Simulation summary

Ta3NbRh4In2 [Amm2], (010) biaxial strain, ε = -0.8% | r²SCAN (remark: without LO-TO splitting) | highest zone-center phonon 247 cm⁻¹
GaAl2As2Sb [I-4m2], at 3 GPa | r²SCAN (remark: without LO-TO splitting) | highest zone-center phonon 389 cm⁻¹
Cd4Zn3S6Se [R3m], at 4 GPa | GGA-PBEsol (remark: without LO-TO splitting) | highest zone-center phonon 356 cm⁻¹
B2NP [P-4m2], ε_biax = +3% in the (110) plane, all other strains zero | r²SCAN (remark: without LO-TO splitting) | highest zone-center phonon 933 cm⁻¹
TaWPd2 [P4mm] | r²SCAN (remark: without LO-TO splitting) | highest zone-center phonon 185 cm⁻¹
MgSiO3 [C2/m] | GGA-PBEsol (remark: without LO-TO splitting) | highest zone-center phonon 1026 cm⁻¹; vs observed: MgSiO3 (R-3): highest zone-centre phonon 802 cm⁻¹ (powder, 293 K, Raman spectroscopy)
BaMgGaSn2 [I-4m2] | r²SCAN (remark: without LO-TO splitting) | highest zone-center phonon 223 cm⁻¹
Ga3Al2P3Sb2 [Imm2] | GGA-PBEsol (remark: without LO-TO splitting) | highest zone-center phonon 414 cm⁻¹
Nb3Ru [Fm-3m], at 10 GPa | CHGNet 0.3.0 (machine-learned potential) (remark: without LO-TO splitting) | highest zone-center phonon 144 cm⁻¹
NbRh3Ga2 [P4/mmm] | HSEsol (remark: without LO-TO splitting) | highest zone-center phonon 255 cm⁻¹
Cd4HgSe5 [R3m], under 2 GPa | GGA-PBEsol (remark: without LO-TO splitting) | highest zone-center phonon 203 cm⁻¹
PdAuIn2 [P-3m1], ε_biax = +3% in the (0001) plane, all other strains zero | DFT-LDA (remark: without LO-TO splitting) | highest zone-center phonon 193 cm⁻¹
W [P6/mmm] | GFN1-xTB (tight binding) (remark: without LO-TO splitting) | highest zone-center phonon 201 cm⁻¹
Cd5ZnS3Se3 [R3] | GGA-PBEsol (remark: without LO-TO splitting) | highest zone-center phonon 278 cm⁻¹
MgCdSSe [P3m1], under 2 GPa | PET-OMat-S (machine-learned potential) (remark: without LO-TO splitting) | highest zone-center phonon 315 cm⁻¹
Pt2CuAu [I4/mmm] | GGA-PBEsol (remark: without LO-TO splitting) | highest zone-center phonon 194 cm⁻¹
HfZrTiSe6 [P3m1], using the HfZrTiS6 cell parameters | r2SCAN+D3(BJ) (remark: without LO-TO splitting) | highest zone-center phonon 315 cm⁻¹
Rb4HgP2 [R-3m] | GAM (remark: without LO-TO splitting) | highest zone-center phonon 306 cm⁻¹
BeHg2Se2Te [Imm2] | GGA-PBEsol (remark: without LO-TO splitting) | highest zone-center phonon 492 cm⁻¹
SrMg2P2 [I4/mmm] | GGA-PBEsol (remark: without LO-TO splitting) | highest zone-center phonon 351 cm⁻¹
K2MgCdAs2 [P-4m2] | r²SCAN (remark: without LO-TO splitting) | highest zone-center phonon 261 cm⁻¹
VMnGa2 [F-43m], using the VMnAl2 cell parameters | r²SCAN (remark: doubtful: a control may not isolate what it is meant to, or may not be quite as described; without LO-TO splitting) | highest zone-center phonon 266 cm⁻¹
CdHfO3 [Cmcm] | r²SCAN (remark: without LO-TO splitting) | highest zone-center phonon 696 cm⁻¹
RuAsO4 [I4_1md] | r²SCAN (remark: without LO-TO splitting) | highest zone-center phonon 804 cm⁻¹
CuBS2 [I-42d], (100) biaxial strain, ε = +1.5% | GGA-PBEsol (remark: without LO-TO splitting) | highest zone-center phonon 645 cm⁻¹
CaCsSCl [R3m] | DFT-LDA (remark: without LO-TO splitting) | highest zone-center phonon 274 cm⁻¹
AuIn [Pm-3m] | optB88-vdW (remark: without LO-TO splitting) | highest zone-center phonon 71 cm⁻¹
NbRh2Zn [P4/mmm] | PET-MAD-S 1.6 (machine-learned potential) (remark: without LO-TO splitting) | highest zone-center phonon 222 cm⁻¹
SrMg3SnN4 [Cm] | GGA-PBEsol (remark: without LO-TO splitting) | highest zone-center phonon 698 cm⁻¹
WMoRh2 [P4/mmm] | r²SCAN (remark: without LO-TO splitting) | highest zone-center phonon 220 cm⁻¹
Hf4InGaN2 [P-6m2] | SevenNet-0 (machine-learned potential) (remark: without LO-TO splitting) | highest zone-center phonon 440 cm⁻¹
CuTi2As3 [P-4m2] | PET-OMat-S (machine-learned potential) (remark: without LO-TO splitting) | highest zone-center phonon 260 cm⁻¹